Simulation summary

| Crystal | Symmetry | Theory | V/N [Å³/atom] | experiment |
|---|---|---|---|---|
| ThGa | Cmcm | r2SCAN | 25.8 | ThGa (Pnma): volume 25.58 Å³/atom (diffraction) |
| monoclinic Ca3Mg2P8 | C2/m | r2SCAN+rVV10 | 20.3 | - |
| orthorhombic PbReO4I | Pmn21 | r2SCAN+rVV10 | 19.1 | - |
| L21 ScNi2Ga | - | PBEsol | 13.2 | volume 13.67 Å³/atom (diffraction) |